| crystal | symmetry | case | theory | result | experimental value |
|---|---|---|---|---|---|
| tetragonal Cd4Na2KCsP4 | #107 | on the lattice of CsKNa2Mg4P4 | N12 | calculated direct gap Eg,dir 0.593 eV | - |
| Mg2SbPO6 | Cmcm | - | HSE12s | calculated direct gap Eg,dir 4.664 eV | - |
| GaIn3AlN5 | R3m | - | HISS | calculated direct gap Eg,dir 1.866 eV | - |
| monoclinic GaIn3PAs3 | #8 | - | GW (G0W0@r²SCAN) | calculated direct gap Eg,dir 0.629 eV | - |
| monoclinic HgPb5Se6 | #12 | - | vdW-DF | calculated direct gap Eg,dir 1.020 eV | - |
| MgPSe3 | R-3 | - | r²SCAN+D3(BJ) | calculated direct gap Eg,dir 2.468 eV | - |
| spinel ZnGa2O4 | Fd-3m | +1.5% biaxial strain in the (001) plane | HSE06 hybrid DFT | calculated direct gap Eg,dir 4.401 eV; strain energy 3.166 meV per atom; ⟨σ∥⟩ (tension positive) 3.412 GPa | - |
| trigonal TiIn2F6 | #164 | +1.6% uniaxial strain along [1-100] | HSE06 hybrid DFT | calculated direct gap Eg,dir 3.989 eV; strain energy -0.244 meV per atom; applied uniaxial stress (σ > 0 for tension) -0.218 GPa | - |
| C6H18SSi2 | C2/c | - | HSE06+D3 | calculated direct gap Eg,dir 5.948 eV | - |
| orthorhombic CAuClSe | #63 | -1.5% biaxial strain in the (010) plane, other dimensions held | r²SCAN0 | calculated direct gap Eg,dir 3.860 eV | - |
| monoclinic Cu2GeSe3 | #9 | +2.4% shear strain between [100] and [010] | HSE06 hybrid DFT | calculated direct gap Eg,dir 0.498 eV | unstrained Cu2GeSe3 (Cc): band gap 0.81 eV (300 K, optical absorption edge) |
| orthorhombic C6H2Br2N2O | #19 | at 1 GPa | BLYP+D3(BJ) | calculated direct gap Eg,dir 1.855 eV | - |